Computed values

rhombohedral SiGe [#160], -2% (112̄0) biaxial strain; PBE; computed smallest direct gap 0.663 eV
6H-SiC, relaxed from P63mc; PET-OMat-S (machine-learned potential); energy relative to the R3m structure -0.71 meV/atom
hexagonal Ta₂Al₃C₄ [#194]; PBE; energy of formation -0.30 eV per atom
orthorhombic SrF₂ [#62]; revPBE+D3(BJ); volume 15.3 Å³ per atom [experiment: SrF2 (Fm-3m): volume = 15.54 Å³/atom (diffraction)]
tetragonal SnSiO₄ [#109]; LDA; energy of formation -2.48 eV per atom
NiAuAg6In4 [Cm], +1% biaxial strain in the (010) plane; PBEsol; density of states within about 0.4 eV of the Fermi level 0.354 states/eV per atom; energy relative to the unstrained cell 1.368 meV/atom; mean in-plane stress, positive in tension 1.274 GPa
Zr2GeSiO8 [I-4m2]; HSE06; computed smallest direct gap 6.592 eV
rhombohedral InGaO₃ [#161]; PBEsol; volume 11.0 Å³ per atom [experiment: InGaO3 (P63/mmc): volume = 11.42 Å³/atom (diffraction)]
triclinic TiSi₂GeO₈ [#2], in the SnSi₂GeO₈ lattice; PBE0; computed band gap 4.08 eV
SrCaHf2O6 [P4/mmm], on the lattice of SrCaTi2O6; PW91; computed band gap 3.89 eV
orthorhombic WMo [#65]; PBE; lattice constant a 3.173 Å; lattice constant b 4.490 Å; lattice constant c 4.482 Å; density 14.55 g/cm³; mean distance to the nearest neighbour 2.746 Å; shortest distance from Mo to its first shell of neighbours 2.746 Å
Li2RhInO4 [P-3m1]; PBE; volume 13.1 Å³ per atom
monoclinic Ge₃Si₅ [#8], uniaxially strained by +0.75% along [100]; PBEsol; lattice constant a 13.03 Å; lattice constant b 3.901 Å; lattice constant c 6.739 Å; density 3.530 g/cm³; mean distance to the nearest neighbour 2.377 Å; shortest distance from Si to its first shell of neighbours 2.362 Å
hexagonal Sc₂GaAlO₆ [#187], external pressure of 8 GPa; HSE06; computed smallest direct gap 5.692 eV
hexagonal Ga₂AlSb₃ [#186]; r2SCANh; computed smallest direct gap 0.842 eV
GeBi₂Te₄, ultrathin sheet; LDA; ionization potential 5.27 eV
tetragonal Mg₂TeS [#115]; PBE; energy of formation -1.10 eV per atom
orthorhombic Ru₃RhCo₂Al₆ [#65], -0.8% (001) biaxial strain; BLYP; density of states within about 0.4 eV of the Fermi level 0.554 states/eV per atom
monoclinic HfSi₃O₈ [#12], under +2.25% shear between [010] and [100]; PBEsol; computed band gap 3.38 eV
monoclinic Ta₅MoC₆ [#12]; SevenNet-0 (machine-learned potential); bulk modulus 318 GPa
monoclinic Br₂Cl₃F₃ [#8], uniaxially strained by -1.2% along [010]; PBE+D3(BJ) (remark: doubtful); hole mass (harmonic mean over directions) 3.541 m_e
hexagonal CrTi₆C₄Al [#187], +1% (0001) biaxial strain; MACE-MPA-0 (machine-learned potential); volume 12.7 Å³ per atom
hexagonal NbWS₄ [#187], uniaxially strained by -1% along [112̄0]; PBE+D3(BJ); lattice constant a 3.222 Å; lattice constant c 12.00 Å; density 6.270 g/cm³; mean distance to the nearest neighbour 2.430 Å; shortest distance from Nb to its first shell of neighbours 2.445 Å; longest distance from Nb to its first shell of neighbours 2.450 Å
NbSiC2 [P63mc]; PBE; elastic constant C33 325.4 GPa; elastic constant C44 64.40 GPa
monoclinic Pd₄SiGe₃ [#6]; PBEsol; mean distance from the Pd site to its 10 nearest neighbours 2.708 Å
orthorhombic AuCuSn₂ [#44], +2% (010) biaxial strain; SevenNet-0 (machine-learned potential); volume 22.0 Å³ per atom
WVO4 [Cmmm]; PW91; density of states within about 0.2 eV of the Fermi level 0.441 states/eV per atom; spin polarisation near the Fermi level 57.48 %; largest spin moment on one atom 1.563 μB
rhombohedral BaTiO₃, uniaxially strained by -1.5% along [0001]; PBEsol; hole mass (harmonic mean over directions) 1.204 m_e; energy relative to the unstrained cell 2.586 meV/atom; uniaxial stress, positive in tension -3.921 GPa
cubic Ba₂BiTaO₆ [#225], +1% (110) biaxial strain; PET-OMat-S (machine-learned potential); volume 16.6 Å³ per atom
trigonal LaIn₂N₃ [#164], in the LaSc₂N₃ lattice; PET-OMat-S (machine-learned potential); shear modulus (Hill average) 78.49 GPa; Young's modulus (Hill average) 206.2 GPa; elastic constant C11 294.5 GPa; elastic constant C12 134.8 GPa; elastic constant C13 116.6 GPa; elastic constant C33 331.3 GPa
hexagonal MnHfSi [#194]; WC (remark: doubtful; without LO-TO splitting); top optical phonon 402 cm⁻¹
rhombohedral Li₂TaNbO₆ [#146], external pressure of 4.5 GPa; r2SCAN (remark: doubtful: the result may have an error that comes from the set-up or the analysis); mean electron mass 1.41 electron masses